L12 lanthanum tristannide
functional: DFT-PBEsol
remark: doubtful
density of states N(E) averaged over approximately E_F ± 0.2 eV: 0.585 states/eV per atom

C8H18As2O4 [C2/m], at 4 GPa
functional: r2SCAN+D3(BJ)
volume: 8.5 Å3/atom

N5NiZr4 [I4/m, #87]
functional: PET-OMat-S (machine-learned potential)
C44: 101.7 GPa
Poisson's ratio (Hill): 0.314
longitudinal wave speed c_L in a polycrystal: 7.098 km/s
transverse acoustic velocity v_T in polycrystalline form: 3.693 km/s
θ_D from the mean sound velocity: 540.3 K

Co2Nb [P6_3/mmc, #194], under uniaxial strain of -0.5% in the [0001] direction
functional: HISS
density of states N(E) averaged over approximately E_F ± 0.4 eV: 0.374 states/eV per atom
degree of spin polarisation around E_F: 10.82 %
highest spin magnetic moment among all atomic sites: 2.102 Bohr magnetons

RbNiO6I [P312], at 3 GPa
functional: DFT-PBEsol
onset energy of strong light absorption (abs. coeff. 10/μm): 1.592 eV
reflectance R at λ = 589 nm: 21.27 %
index of refraction n for 589 nm light: 2.458
589 nm extinction coefficient: 0.729
index of refraction n for 193 nm light: 1.177
193 nm extinction coefficient: 0.209

CdF6Hf [R-3, #148]
functional: WC
theoretical direct band gap: 6.162 eV

AgHgKS2 [C2/m, #12]
functional: GW (G0W0@HSE06)
theoretical bandgap: 1.51 eV

C12H32N2O9 [C2, #5]
functional: rVV10
remark: doubtful
unit-cell parameter c: 11.74 Å
experiment: a = 10.073, b = 7.394, c = 12.194 Å (120 K, X-ray diffraction, on the paper's own axes)

Cu3Ag [I4/mmm], on the lattice of Cu3In
functional: HISS
density of states N(E) averaged over approximately E_F ± 0.2 eV: 0.256 states/eV per atom

Al8CaY3 [R3m, #160], -3% biaxial (0001) strain at constant perpendicular cell length
functional: DFT (r2SCAN)
density of states N(E) averaged over approximately E_F ± 0.4 eV: 0.490 states/eV per atom
E_strained − E_unstrained: 23.72 meV atom⁻¹
mean in-plane stress σ_∥ (positive = tensile): -6.692 GPa

Cd6S5Se [R3m, #160]
functional: DFT (r2SCAN)
lattice parameter a: 4.191 Å
unit-cell parameter c: 61.55 Å
mass density: 4.861 g/cm^3
mean nearest-neighbour (NN) spacing: 2.556 Å
d_min(Se–first shell): 2.621 Å
maximum first-shell bond length around selenium: 2.655 Å

NbTa2W8 [C2/m, #12]
functional: DFT (r2SCAN)
lattice parameter a: 16.34 Å
length of lattice vector b: 3.195 Å
unit-cell parameter c: 7.175 Å
mass density: 17.70 g/cm^3
mean nearest-neighbour (NN) spacing: 2.756 Å
cell angle beta (conventional cell): 105.3 degrees

CPb2Sn [Ama2, #40], biaxial ε_∥ = +0.5%, (001) plane
functional: GAM
theoretical bandgap: 0.00 eV

Bi2Fe [I4/mcm, #140], parallel spins
functional: DFT (r2SCAN)
theoretical bandgap: 0.00 eV

BaCoLa2O12SrTe2 [R3, #146]
functional: r2SCAN50
theoretical bandgap: 8.15 eV

HfSe4W [P2/m, #10]
functional: rVV10
density of states N(E) averaged over approximately E_F ± 0.2 eV: 0.560 states/eV per atom